Simulation summary

Task: estimate the DFT-HSE06 result for rock-salt stannous selenide (Fm-3m) (remark: doubtful: the k-points may have missed a band edge, or a crossing of bands).
Answer: computed E_g^dir 0.295 eV
Experimentally, SnSe (Pnma) has a smallest direct gap of 1.3 eV.

Q: What does WC give for Al2GaP3(100) surface (Imm2) (7.7 Å thick film)?
A: The computed E_g^dir is 1.550 eV.

Task: estimate the DFT-PBEsol result for ordered Na0.75Li0.25S(11-20) surface (P-6m2) (10.8 Å thick film).
Answer: computed E_g^dir 1.117 eV

Q: What does DFT-PBEsol give for GeN4Si2(010) surface (P2_1/m) (7.4 Å thick film)?
A: The computed E_g^dir is 1.065 eV.

Task: estimate the DFT-PBE result for AlIn2N6Sc3(100) surface (C2/m) (20.3 Å thick film).
Answer: computed E_g^dir 1.746 eV

Q: What does DFT-PBE give for the (001) facet of scandium orthoaluminate (ScAlO3) (C2/m) (6.4 Å thick film)?
A: The computed E_g^dir is 3.901 eV.

Task: estimate the RPBE result for the (100) surface of YSc2InN4 (I-4m2) (4.6 Å film).
Answer: computed E_g^dir 1.127 eV

Q: What does DFT-PBEsol give for O3ScY(100) surface (C2/m) (17.5 Å thick film)?
A: The computed E_g^dir is 3.739 eV.

Q: What does HSE06@PBE give for a (110) film of AlSb (about 9 Å thick, with As for the outermost Sb)?
A: The computed E_g^dir is 1.571 eV.

Q: What does DFT-r2SCAN give for 2H-WTe2 (P63/mmc)?
A: The computed E_g^dir is 1.077 eV.

Task: estimate the HSE06@PBE result for MgPb3O4 (I4mm).
Answer: computed E_g^dir 3.266 eV

Q: What does optB88-vdW give for a 2D sheet of Mo2S3Se3W (Cm) (number of layers: 1)?
A: The computed E_g^dir is 1.673 eV.

Task: estimate the DFT-HSE06 result for Al2As2InP(100) surface (Imm2) (8.2 Å thick film).
Answer: computed E_g^dir 2.342 eV

Task: estimate the PBE+D3 result for a 2D sheet of dibismuth tritelluride (Bi2Te3) (R-3m) (number of layers: 1).
Answer: computed E_g^dir 1.276 eV
Experiment gives bulk Bi2Te3 (R-3m) a smallest direct gap of 0.18 eV.

Q: What does HSE03 give for zinc-blende copper monoiodide(110) surface (10.5 Å thick film)?
A: The computed E_g^dir is 2.709 eV.
Measurements on bulk CuI (sphalerite, F-43m) find a band gap of 2.95 eV (298 K, direct).

Task: estimate the DFT-HSE06 result for MgCdSTe (R3m).
Answer: computed E_g^dir 1.583 eV

Q: What does DFT-r2SCAN give for ordered Ge0.5Sn0.5O2(010) surface (Cmmm) (10.0 Å thick film)?
A: The computed E_g^dir is 1.547 eV.

Q: What does HSE06@PBE give for the (001) surface of HfO2 (Pbca) (15.3 Å film)?
A: The computed E_g^dir is 5.464 eV.
In experiments on bulk HfO2 (phase not stated), the smallest direct gap is 5.9 eV.

Q: What does HSE06@PBE give for ordered Hf0.25Zr0.75Se2 (P-3m1) (remark: doubtful: the step to a band edge, which was taken from another method's bands, may not hold here)?
A: The computed E_g^dir is 1.031 eV.

Task: estimate the DFT-HSE06 result for the (11-20) surface of Al3As2Sb (P3m1) (8.3 Å film).
Answer: computed E_g^dir 1.887 eV

Task: estimate the DFT (LDA) result for a 2D sheet of ordered GeSe0.5Te0.5 (P2_1/m) (2-layer stack).
Answer: computed E_g^dir 0.234 eV

Q: What does DFT-HSE06 give for rock-salt stannous telluride(001) surface (15.7 Å thick film)?
A: The computed E_g^dir is 0.507 eV.
When bulk SnTe (rock-salt, Fm-3m) is measured, the band gap is 0.3 eV (0 K, direct).

Task: estimate the DFT-PBEsol result for ordered CdSe0.5Te0.5(11-20) surface (R3m) (4.5 Å thick film).
Answer: computed E_g^dir 1.926 eV

Q: What does HSEsol give for a 2D sheet of CdI2-type stannic selenide (3-layer stack)?
A: The computed E_g^dir is 1.518 eV.
When bulk SnSe2 (CdI2 type (C6), P-3m1) is measured, the smallest direct gap is 1.62 eV (direct transition, optical absorption).

Q: What does DFT-HSE06 give for AsIn5NP3(010) surface (Imm2) (8.2 Å thick film)?
A: The computed E_g^dir is 0.982 eV.

Task: estimate the HSE06@PBE result for AsCdCs4P(11-20) surface (R3m) (12.4 Å thick film).
Answer: computed E_g^dir 1.030 eV

Task: estimate the DFT-PBEsol result for tetragonal γ-lithium aluminium oxide(001) surface (4.7 Å thick film).
Answer: computed E_g^dir 3.507 eV

Q: What does HSEsol give for Pb3S2Se(010) surface (Immm) (6.0 Å thick film)?
A: The computed E_g^dir is 1.964 eV.

Q: What does DFT (LDA) give for the (001) surface of moganite (SiO2) (C2/c) (13.7 Å film)?
A: The computed E_g^dir is 2.079 eV.
In the lab, bulk SiO2 (P42/mnm) shows an optical gap of 8.75 eV (single crystal, 290 K, optical absorption threshold).

Q: What does DFT-PBE give for MgZnO2 (Pmn21)?
A: The computed E_g^dir is 1.828 eV.
In experiments on MgZnO2 (alloy, P63mc), the band gap is 4.5 eV (film).

Q: What does GLLB-SC give for cooperite (platinous sulfide)?
A: The computed E_g^dir is 1.198 eV.
As measured, PtS (P42/mmc) has a band gap of 0.64 eV (thermal gap).

Task: estimate the PBE+D3 result for a sheet of InGaS2 (R3m) (4 layers).
Answer: computed E_g^dir 0.828 eV